rhombohedral Ca3SeF3 in R-3 was studied in DFT (r2SCAN), where its volume equals 19 Å³ per atom.
TlLaCdBr6 in P-31c was studied in r2SCAN+rVV10, where its volume equals 36 Å³ per atom.
triclinic C20H15OPS2 in P-1 was studied in r2SCAN+rVV10, where its volume equals 10 Å³ per atom.
Within r2SCAN+U, MnScPaO6 in P312 is found to have a volume of 12 Å³ per atom.
Within DFT (r2SCAN), ScGa3 in P63/mmc is found to have a volume of 17 Å³ per atom. In the lab, ScGa3 (Pm-3m) shows a volume of 17.17 Å³/atom (diffraction).
Within DFT (r2SCAN), MgNiSn2 in Cmmm is found to have a volume of 21 Å³ per atom.
orthorhombic V2O3F in Amm2 was studied in r2SCAN+U, where its volume equals 11 Å³ per atom.
rhombohedral NaAc2PaSe6 in R3 was studied in r2SCAN+rVV10, where its volume equals 32 Å³ per atom.
Within r2SCAN+rVV10, rhombohedral GaNb4Te8 in R3m is found to have a volume of 27 Å³ per atom.
trigonal SrCdSbH in P3m1 was studied in DFT (r2SCAN), where its volume equals 24 Å³ per atom.
Within DFT (r2SCAN), rhombohedral YSc3Pd8Sn4 in R-3m is found to have a volume of 18 Å³ per atom.
Within r2SCAN+rVV10, Y5Si2Te2 in Cmce is found to have a volume of 26 Å³ per atom.
Within r2SCAN+rVV10, monoclinic TlErP2Se6 in P2_1 is found to have a volume of 26 Å³ per atom.
Na5Li3Ti5O14 in P1 was studied in DFT (r2SCAN), where its volume equals 11 Å³ per atom.
tetragonal K2PdBr2Cl4 in I4/mmm was studied in r2SCAN+rVV10, where its volume equals 26 Å³ per atom.
Within DFT (r2SCAN), cubic Ba4NpHf3O12 in Im-3m is found to have a volume of 15 Å³ per atom.
Within r2SCAN+rVV10, monoclinic La4As2PS in P2/m is found to have a volume of 28 Å³ per atom.
Within DFT (r2SCAN), RhPtZn6 in Pmm2 is found to have a volume of 14 Å³ per atom.
Within DFT (r2SCAN), Nb6WPt in I4/mmm is found to have a volume of 17 Å³ per atom.
tetragonal Y4IrIn3 in P4/mmm was studied in DFT (r2SCAN), where its volume equals 25 Å³ per atom.
MnIn4 in Im-3m was studied in DFT (r2SCAN), where its volume equals 24 Å³ per atom.
Within DFT (r2SCAN), hexagonal MgZnGa in P-6m2 is found to have a volume of 17 Å³ per atom.
Within r2SCAN+U, monoclinic VOF in C2 is found to have a volume of 11 Å³ per atom.
orthorhombic RbLiCu2Cl4 in I222 was studied in r2SCAN+rVV10, where its volume equals 24 Å³ per atom.